Calculated properties

Measurements on CuYb2BaO5 (Pnma) find a volume of 13.28 Å³/atom (diffraction). PBE0 gives green phase CuYb<sub>2</sub>BaO<sub>5</sub> a V/N of 13.3 Å³/atom.
Experimentally, Ba3Cr2O8 (R-3m) has a volume of 15.74 Å³/atom (diffraction). PBE+U predicts that rhombohedral barium chromate(V) [R-3m, #166] has a V/N of 16.1 Å³/atom.